At the HSE06 level, the lithium chromium bromide Li2CrBr4 (C2/m) (biaxial ε∥ = +1.6%, (010) plane) shows a V/N of 24.6 Å³/atom.

According to r²SCAN, the hafnium tantalum cobalt silicide HfTaCoSi2 (I-4m2) has a magnetization M of 0.40 μ_B/atom.

At the r²SCAN level, Rh3Pb2S2 (R-3m) (-0.8% biaxial strain in the (0001) plane) shows a near-Fermi-level density of states (DOS, window half-width ≈ 0.2 eV) of 0.500 states/eV per atom, a strain energy of 1.301 meV/atom and a direction-averaged in-plane stress σip (positive for tension) of -1.570 GPa.

At the r²SCAN level, SbInO3 (Pnma) (+1.2% shear deformation between [010] and [001]) shows a strain energy of 0.497 meV/atom and a shear stress σs of 0.979 GPa.

At the r²SCAN level, the lead nickel tungsten oxide Pb2NiWO6 (C2/m) shows a formation energy per atom of -1.73 eV per atom.

At the MACE-MPA-0+D3(BJ) (machine-learned potential) level, As4SeO7 (P-1) shows a lowest zone-center optical phonon frequency (negative if imaginary) of 39.65 cm-1.

According to PBEsol, B6As5Sb (Cm) (remark: doubtful) has an electron effective mass of 0.29 m₀.

At the r²SCAN level, Cu2BiSbS2F4 (Amm2) shows an electron effective mass of 0.46 m₀.

According to r²SCAN, ZrTaV2GeSi (Pm) has a near-Fermi-level density of states (DOS, window half-width ≈ 0.4 eV) of 0.447 states/eV per atom.

At the PET-OMat-S (machine-learned potential) level, TiMo2Si3C6 (P3m1) shows an isotropic shear modulus μ (Hill approximation) of 66.31 GPa, an E_VRH of 178.2 GPa, an elastic constant C11 of 299.8 GPa, an elastic constant C12 of 114.8 GPa, an elastic constant C13 of 130.1 GPa and an elastic constant C33 of 379.4 GPa.

According to SevenNet-l3i5 (machine-learned potential), Ca2LaScCu2Se6 (Pm) has a formation energy per atom of -1.47 eV per atom.

According to HSE06+D3, SiSSe (P21/c) (+2% strain applied along the [001] axis) has a maximum first-shell bond length around sulfur of 2.134 angstrom and an average transverse strain of -0.418 %.

According to GLLB-SC, Ge6SSe4Te (Cm) has a theoretical Eg^dir of 0.631 eV.

At the MACE-MPA-0 (machine-learned potential) level, the yttrium scandium oxide Y6Sc2O (Fm-3m) (remark: without LO-TO splitting) shows a highest phonon wavenumber at q = 0 (without LO–TO splitting) of 287 cm-1.

At the LAK level, FeSeSN3Cl2 (P-1) shows a largest local magnetic moment (spin contribution) of 3.082 Bohr magnetons.

At the SevenNet-l3i5 (machine-learned potential) level, ordered Zr0.5Ti0.5PtSi (P-4m2) shows a lowest zone-center optical phonon frequency (negative if imaginary) of 68.32 cm-1.

According to LDA, CsCl-type ReAl has a near-Fermi-level density of states (DOS, window half-width ≈ 0.2 eV) of 0.997 states/eV per atom and an average Fermi velocity of 5.866 10⁵ m/s.

At the PBEsol level, In4AlN3P2 (Cm) shows a formation energy per atom of -0.16 eV per atom.

At the PBEsol level, AgSbF6 (Fm-3m) shows a formation energy per atom of -2.01 eV per atom.

At the vdW-DF-cx level, the vanadium oxide V2O (P-3m1) (remark: doubtful: the cell is unstable against strain in DFT) shows an elastic constant C11 of 336.0 GPa, an elastic constant C12 of 237.0 GPa, an elastic constant C13 of 167.3 GPa, an elastic constant C33 of 465.7 GPa and an elastic constant C44 of -322.3 GPa.

According to ωB97X, the potassium ytterbium bromide KYbBr3 (Pm-3m) (biaxial ε∥ = +0.75%, (111) plane) (remark: 4f levels left out) has a theoretical energy gap of 9.32 eV.

According to PBEsol, the Ag-Cu compound AgCu (P4/mmm) (+2% strain applied along the [100] axis) has a near-Fermi-level density of states (DOS, window half-width ≈ 0.2 eV) of 0.285 states/eV per atom, an average Fermi velocity of 11.77 10⁵ m/s and a strain energy of 1.312 meV/atom.

At the HSE06 level, the Nb-Ni compound Nb4Ni3 (P6/mmm) shows an elastic constant C33 of 405.6 GPa, an elastic constant C44 of 86.24 GPa, a Poisson's ratio (Hill) of 0.277, a polycrystalline longitudinal elastic wave velocity vl of 6.297 km s⁻¹, a polycrystalline shear wave velocity of 3.495 km s⁻¹ and a Debye temperature from elastic constants of 475.8 K.

According to PET-OMat-S (machine-learned potential), the lanthanum carbide LaC2 (C2/c) has a V/N of 17.2 Å³/atom. In the lab, LaC2 (I4/mmm) shows a volume of 16.95 Å³/atom (diffraction).